## CuSbBr2I2 (P2/m), at 1.5 GPa
PBE+D3(BJ) results
remark: doubtful: the gap is so narrow that the bands may be inverted
electron effective mass m*: 0.40 m0

## corundum-type Mg4Ta2O9, +2.4% biaxial strain in the (11-20) plane
GGA-PBEsol results
electron effective mass m*: 1.31 m0

## 3R-molybdenum(IV) selenide (R3m), +1.5% biaxial strain in the (0001) plane, other dimensions held
PBE+D3(BJ) results
electron effective mass m*: 0.63 m0
measured: MoSe2 (1H monolayer, P63/mmc): electron mass = 0.8 m_e (monolayer, temperature dependence of Shubnikov-de Haas oscillation amplitude)

## orthorhombic Y3GeN3O2 (Fmm2)
GGA-PBEsol results
electron effective mass m*: 0.66 m0